DFT results

platinum dialuminide [I4/mmm], under biaxial strain of -3% in the (001) plane by PET-OMat-S (machine-learned potential) -> volume per atom 14.7 Å3/atom; vs measured: unstrained PtAl2 (Fm-3m): volume = 17.20 Å³/atom (diffraction)
FeMnNi3Pd3 [P-4m2], under biaxial strain of -0.5% in the (001) plane by PET-OMat-S (machine-learned potential) -> volume per atom 13.1 Å3/atom
BaPbOS [R3m] by MACE-MPA-0 (machine-learned potential) -> volume per atom 25.0 Å3/atom
ordered Hf0.5Ti0.5N [P4/mmm] by r²SCAN -> volume per atom 10.6 Å3/atom
In3GaSe4 [P3m1], +1% biaxial strain in the (0001) plane by PET-OMAD-S+D3(BJ) (machine-learned potential) -> volume per atom 26.7 Å3/atom
ordered MoS0.25Se1.75 [Cm], under biaxial strain of +0.8% in the (100) plane by PBE+D3(BJ) -> volume per atom 19.7 Å3/atom
CoMg2 [P-3m1] by GGA-PBEsol -> volume per atom 16.5 Å3/atom
ruthenium(III) bromide [P63/mcm] by LDA -> volume per atom 23.1 Å3/atom; vs measured: volume = 26.69 Å³/atom (293 K, diffraction)
CdS6Sn5 [Pm], under biaxial strain of +0.75% in the (010) plane by rVV10 -> volume per atom 25.4 Å3/atom
CCr3N2 [P-3m1] by GGA-PBEsol -> volume per atom 8.3 Å3/atom
TiVO4 [I-4m2], -1% biaxial strain in the (110) plane by GGA-PBEsol -> volume per atom 10.8 Å3/atom
aluminum arsenide, uniaxially strained by +3% along [001] by GFN1-xTB (tight binding) -> volume per atom 21.9 Å3/atom; vs measured: unstrained AlAs (F-43m): volume = 22.67 Å³/atom (diffraction)
S5Se3Sn3Ti [P3m1], uniaxially strained by +2.4% along [1-100] by PET-OMAD-S+D3(BJ) (machine-learned potential) -> volume per atom 21.5 Å3/atom
ordered PbZr0.5Ti0.5O3 [P4/mmm], pressurized to 3 GPa by PET-OMAD-S (machine-learned potential) -> volume per atom 12.9 Å3/atom
ordered Na0.5Li0.5TaS3 [R32] by SevenNet-l3i5+D3(BJ) (machine-learned potential) -> volume per atom 19.7 Å3/atom
SnO2 [P63mc] by r2SCAN+D3(BJ) -> volume per atom 12.8 Å3/atom; vs measured: SnO2 (P42/mnm): volume = 11.91 Å³/atom (diffraction)